Computed values

MgZr4C2N3 (No. 71) was studied in r2SCAN meta-GGA, where its energy of formation equals -1.45 eV per atom.
Within r2SCAN meta-GGA, PbZrO4 (No. 13) is found to have an energy of formation of -2.32 eV per atom.
AgZn3ScO5 (No. 160) was studied in r2SCAN meta-GGA, where its energy of formation equals -1.98 eV per atom.
GdTiNbO6 (No. 30) was studied in r2SCAN meta-GGA, where its energy of formation equals -3.38 eV per atom.
Within DFT-LDA, YScPd2 (Fm-3m) is found to have an energy of formation of -0.87 eV per atom.
Rb3B4C32 (No. 10) was studied in r2SCAN meta-GGA, where its energy of formation equals -0.07 eV per atom.
CaCo7Si3 (I4/mmm) was studied in r2SCAN meta-GGA, where its energy of formation equals -0.32 eV per atom.
spinel CdAl2O4 was studied in HSE06 hybrid DFT, where its energy of formation equals -2.54 eV per atom. When it is measured, the formation enthalpy is -1917 kJ/mol (298 K, Kubaschewski's thermochemical tables).
Within HSE06 hybrid DFT, CrTi3O8 (No. 65) is found to have an energy of formation of -2.83 eV per atom.
Within r²SCAN+rVV10, La3InTe5 (No. 63) is found to have an energy of formation of -1.50 eV per atom.
CaAl4O7 (C2/c) was studied in r²SCAN+rVV10, where its energy of formation equals -3.35 eV per atom. As measured, CaAl4O7 (C2/c) has a formation enthalpy of -4026 kJ/mol (298 K, Barin's thermochemical tables).
Mg5Bi2Te2 (P42/nmc) was studied in r²SCAN+rVV10, where its energy of formation equals -0.61 eV per atom.
Cu2BeGeSe4 (I-42m) was studied in r2SCAN meta-GGA, where its energy of formation equals -0.43 eV per atom.
IrSi3As3 (Cm) was studied in HSE06 hybrid DFT, where its energy of formation equals -0.40 eV per atom.
Sc3ZrO6 (No. 11) was studied in r2SCAN meta-GGA, where its energy of formation equals -3.67 eV per atom.
Within r²SCANh, Lu15AlTi8O40 (No. 1) is found to have an energy of formation of -3.63 eV per atom.
Within r2SCAN meta-GGA, Ta2W2Co2PbSn (No. 63) is found to have an energy of formation of -0.01 eV per atom.
Within r²SCAN+rVV10, K3YIr2Te6 (C2/m) is found to have an energy of formation of -0.86 eV per atom.
Within r2SCAN meta-GGA, YNiGa2 (No. 63) is found to have an energy of formation of -0.69 eV per atom.
Ca2MgTeSe2 (Immm) was studied in r²SCAN+rVV10, where its energy of formation equals -1.85 eV per atom.
anti-Ruddlesden-Popper Ca4Sb2O (No. 139) was studied in r²SCAN+rVV10, where its energy of formation equals -1.88 eV per atom.
Within GGA-PBEsol, bixbyite Al2O3 (Ia-3) is found to have an energy of formation of -3.06 eV per atom. When Al2O3 (α, R-3c) is measured, the formation enthalpy is -400.4 kcal/mol (298.16 K).
Within r2SCAN meta-GGA, Mg3TeSe2 (P-3m1) is found to have an energy of formation of -1.27 eV per atom.
Al2TeSe2 (No. 109) was studied in r²SCAN+rVV10, where its energy of formation equals -0.85 eV per atom.